Simulation summary

## CaAgGe2 (P21/m), (010) surface, 8.5 Å film
HISS results
density of states within about 0.2 eV of the Fermi energy: 0.388 states/eV per atom

## ZrPdAg (110) (I4mm), 9.8 Å thick film
mBEEF results
calculated band gap: 0.00 eV

## scheelite-type CsTcO4 (100) (I41/a), 9.0 Å thick film
HSE06 results
IP: 8.35 eV

## Rh8Cu (110) (I4/mmm), 5.6 Å thick film
r²SCAN results
E_vac − EF: 4.96 eV

## LaAu4AgGa2 (11-20) (R-3m), 4.4 Å thick film
r²SCAN results
surface energy γ: 0.84 J m⁻²

## Ir3Si (I4/mcm), Rh_Ir defect (13-fold site), 4.17% Rh substitution
r²SCAN results
a-axis lattice constant: 5.241 Å
c-axis lattice parameter: 7.977 Å
⟨dNN⟩ (dopant site, 13-fold coordination): 2.732 Å
ΔV_atom/V_atom: -0.140 %

## Ba2TaO4 (I4/mmm)
HSE06 results
density of states within about 0.2 eV of the Fermi energy: 0.251 states/eV per atom

## Ti4RhAg (P4/mmm)
optB88-vdW results
density of states within about 0.2 eV of the Fermi energy: 0.608 states/eV per atom

## La3Ir3Ga2 (Cmcm)
r²SCAN results
density of states within about 0.4 eV of the Fermi energy: 0.618 states/eV per atom

## orthorhombic perovskite SrHfO3 (Pnma)
HSE06 results
calculated widest band gap in the vicinity of the Fermi level: 5.860 eV
calculated HOMO-LUMO gap: 5.860 eV
measured: SrHfO3 (Pnma): band gap = 6.1 eV (film, spectroscopic ellipsometry)

## hexagonal GaTe (P63/mmc), Mg substituting for Te, 1 in 16
rVV10 results
energy of substitution: 1.75 eV

## NbWSnS6 (Cm), sheet, 1 layer
rVV10 results
density of states within about 0.2 eV of the Fermi energy: 0.414 states/eV per atom

## Y4S3O4 (Amm2), As_O defect (site 2 of 3), 1 of 12 replaced
LDA results
remark: doubtful: it includes the strain energy of another functional's geometry
energy of substitution: 8.92 eV

## Zr2In (C2/m)
PET-MAD-S 1.6 (machine-learned potential) results
E_form: -0.30 eV/atom

## WMoSe3Te (Pmm2), neutral V_W defect (next to 4 Se and 2 Te), 24-atom supercell, referenced to the pure elements
r2SCAN+rVV10 results
defect formation energy: 3.83 eV

## T′-phase La2CuO4, Te_Cu defect, 1 of 5 replaced
PET-OMat-S (machine-learned potential) results
energy of substitution: 0.05 eV

## Ba2In3Ga4Sn (C222), Li_Ga defect (site 2 of 3), 1 of 12 replaced
r2SCAN+D3(BJ)-ATM results
remark: doubtful: it includes the strain energy of another functional's geometry
energy of substitution: -0.17 eV

## FrSnAs (P63mc)
PBEsol results
me*: 0.78 m₀

## Pb3TeO4I2 (Amm2), (010) surface, 5.7 Å film
PBEsol results
IP: 6.29 eV

## BaCa2LaNi (P4/mmm), neutral V_Ba defect, 30-atom supercell, referenced to the pure elements
r²SCAN results
defect formation energy: 0.97 eV

## Ag2SiTe3 (Cc)
PBEsol results
calculated smallest valence-to-conduction band gap at the same k-point: 0.245 eV

## LaNi4Cu (P-6m2), neutral V_La defect, supercell size: 36 atoms
r²SCAN results
density of states within about 0.4 eV of the Fermi energy: 0.829 states/eV per atom
spin polarization near the Fermi level: -53.22 %
net magnetic moment of the simulation cell (spin only): 8.474 μB
maximum atom-resolved spin moment: 0.539 μB

## Heusler MgNi2Sb, Ag_Ni defect, 1 of 16 replaced
r2SCAN+rVV10 results
energy of substitution: 1.04 eV

## Cs2MgBr4 (100) (I4/mmm), 10.7 Å thick film
r²SCAN results
electron affinity: 1.51 eV

## hcp Ca
HSE06 results
calculated band gap: 0.00 eV
measured: Ca (phase not stated): band gap = 0 eV (metallic, no gap)

## TaMo4Se10 (P1), Sb_Mo defect (site 3 of 4), 1 of 8 replaced
rVV10 results
density of states within about 0.4 eV of the Fermi energy: 0.301 states/eV per atom

## LiGeBiTe3 (P3m1)
HSE06 results
E_form: -0.39 eV/atom

## Fe4Co5 (I4/mmm)
r2SCAN+rVV10 results
density of states within about 0.2 eV of the Fermi energy: 0.596 states/eV per atom
spin polarization near the Fermi level: -57.23 %
maximum atom-resolved spin moment: 2.949 μB

## fluorite CaF2
LDA results
remark: doubtful: it includes the strain energy of another functional's geometry
E_form: -4.18 eV/atom
measured: formation enthalpy = -1228 kJ/mol (298 K)

## CsIBr2 (R-3m)
PET-OMat-S (machine-learned potential) results
mean atomic volume: 44.2 Å³/atom

## MoGaO4 (110) (I41md), 4.6 Å thick film
HSE06 results
calculated band gap: 1.24 eV

## hexagonal diamond Si, Ag_Si defect, 1 of 48 replaced
MS-B86bl results
remark: doubtful: the moment doesn't fit the electron count, so bands are partly filled on this k-mesh
calculated widest band gap in the vicinity of the Fermi level: 0.253 eV
calculated HOMO-LUMO gap: 0.000 eV
measured: undoped Si (4-layer polytype, P63/mmc): band gap = 1.2 eV (optical transmission)